DFT results

With PBEsol, we obtain for KRbCrF6 (#216) (remark: doubtful) an average nearest-neighbor distance around Rb (CN = 12) of 2.955 Å and an average nearest-neighbor distance around K (CN = 12) of 2.955 Å.
Calculations on ZrTiSi2 (#31) with r²SCAN yield a DOS within ~0.4 eV of E_F of 0.329 states/eV per atom.
With MACE-MPA-0 (machine-learned potential), we obtain for the (11-20) surface plane of GeSiCSn (#156) (5.6-Å-thick slab) a surface energy σ of 0.97 J m-2.
Calculations on a neutral W-on-Mo antisite (site 1 of 2) in WMo2VS8 (Cm) (24-atom cell) with PBE+D3(BJ) yield a DOS within ~0.4 eV of E_F of 0.239 states/eV per atom.
Calculations on B19 MoIr (Pmma) with PET-OMat-S (machine-learned potential) yield a cell volume per atom of 15.0 Å³ per atom. As measured, MoIr (Pmma) has a volume of 14.64 Å³/atom (diffraction).
Calculations on Cd at the In position in InTe (#194) (site fraction 1/16) with r2SCAN+rVV10 (remark: doubtful: the moment doesn't fit the electron count, so bands are partly filled on this k-mesh) yield a total spin magnetic moment of the cell of 0.555 μ_B and a largest atomic spin magnetic moment of 0.026 μ_B.
Calculations on a neutral Cu vacancy (8-fold site) in NiCu3Al4 (Pmmm) (32-atom cell, from the pure elements) with r²SCAN (remark: doubtful: it includes the strain energy of another functional's geometry) yield an E_form of 0.19 eV.
Calculations on Ruddlesden–Popper Sr3Ti2O7 with HSE06 yield a calculated largest E_g near the Fermi energy of 3.352 eV and a calculated energy gap between occupied and unoccupied states of 3.352 eV. In the lab, it shows a band gap of 3.44 eV (powder, 295 K, diffuse reflectance).
With PBE, we obtain for a neutral Si vacancy (next to 2 C) in Si3CGe2 (Cm) (30-atom cell) a DOS within ~0.4 eV of E_F of 0.251 states/eV per atom.
Calculations on Hg at the In position in Ga2InN3 (#156) (site fraction 1/4) with MACE-MPA-0 (machine-learned potential) yield a substitutional energy of 3.01 eV.
Calculations on Ni2Al5 (#139) with SevenNet-0 (machine-learned potential) yield an elastic stiffness c11 of 152.7 GPa, an elastic stiffness c12 of 115.1 GPa, an elastic stiffness c13 of 83.83 GPa, an elastic stiffness c33 of 101.2 GPa and an elastic stiffness c44 of -7.19 GPa.
With RPBE, we obtain for SnGeSi2O8 (#1) (remark: doubtful: it includes the strain energy of another functional's geometry) a GeSiO4–SnSiO4 mixing energy (C2 endmembers as reference) of -0.472 meV per atom.
With PBE, we obtain for a neutral H interstitial defect in SrCaCu10 (#191) (periodic cell with 36 atoms) a greatest distance moved by any host atom of 0.065 Å.
With rev-vdW-DF2, we obtain for a two-dimensional (2D) nanosheet of 2H-TaS2 (2-layer-thick film) an energy of cleavage of 0.44 J m-2.
With PBEsol, we obtain for In at the Ag position in AgCuAl2 (#187) (In doping level: 11.1%) a DOS within ~0.4 eV of E_F of 0.322 states/eV per atom.
With PBE+D3, we obtain for Bi substituting for Ge in Ge2SiN4 (I-42d) (1 in 8) a total spin magnetic moment of the cell of 0.923 μ_B and a largest atomic spin magnetic moment of 0.179 μ_B.
Calculations on a neutral O interstitial in K2ZrO3 (Pnma) (24-atom cell, from the pure elements) with PBEsol yield an E_form of 0.06 eV.
Calculations on a two-dimensional (2D) nanosheet of Si4H (Br substitution at the outermost H sites) with HSE06 yield a calculated minimum direct band gap of 1.972 eV.
With LDA, we obtain for Si at the Ga position (site 1 of 2) in Ga2InP3 (#156) (site fraction 1/8) (remark: doubtful) a total spin magnetic moment of the cell of 0.199 μ_B and a largest atomic spin magnetic moment of 0.020 μ_B.
Calculations on WRuO4 (#65) with PBEsol yield a cell volume per atom of 10.7 Å³ per atom.
With PET-OMAD-S (machine-learned potential), we obtain for Al3GaN4 (#8) a maximum zone-centre phonon frequency ω_max of the modelled cell of 704.7 cm^-1.
Calculations on a neutral F interstitial defect in MgZnO2 (#156) (36-atom cell, μ_i = μ_i(pure element)) with PBEsol yield an E_form of -0.48 eV.
Calculations on ScInF6 (#148) with PBEsol yield a theoretical density of 3.511 g/cc, a mean nearest-neighbour distance of 2.017 Å, a cell parameter along the c axis of 14.14 Å, an average nearest-neighbor distance around In (CN = 6) of 2.076 Å and an average nearest-neighbor distance around Sc (CN = 6) of 2.009 Å.
With LDA, we obtain for a two-dimensional (2D) nanosheet of VSnS4 (#12) (2-layer-thick film) a net magnetic moment μ of 0.11 μB per atom.
Calculations on FeCo8Se3S5 (#107) with PBEsol yield a ΔE_f of -0.47 eV per atom.
Calculations on the (010) surface plane of TiNbSiGe (#8) (3.6-Å-thick slab) with WC yield a work function φ of 4.03 eV.
Calculations on the (11-20) surface plane of Al4PAs2Sb (#160) (4.1-Å-thick slab) with PBE yield an IP of 5.57 eV.
With PBE+D3(BJ), we obtain for a neutral Te-on-Ge antisite in GaGeTe (R-3m) (24-atom cell, from the pure elements) an E_form of 1.37 eV.
Calculations on Si2CGe (R3m) with PBEsol yield a DOS within ~0.4 eV of E_F of 0.215 states/eV per atom.
Calculations on Pd4AgCuIn2 (#6) with r²SCAN yield a DOS within ~0.4 eV of E_F of 0.318 states/eV per atom.
With PBEsol, we obtain for P substituting for Si in Si (R-3m) (under -2% of biaxial strain in the (111) plane, 12.5% P) a length of lattice vector a of 3.766 Å, a cell parameter along the c axis of 9.422 Å, a ⟨d⟩ from the doped site to its 4 NNs of 2.327 Å and a change in cell volume per atom of -0.880 %.
Calculations on a neutral Mo-site vacancy in WMoS4 (#187) (24-atom cell, μ_i = μ_i(pure element)) with rev-vdW-DF2 yield an E_form of 6.73 eV.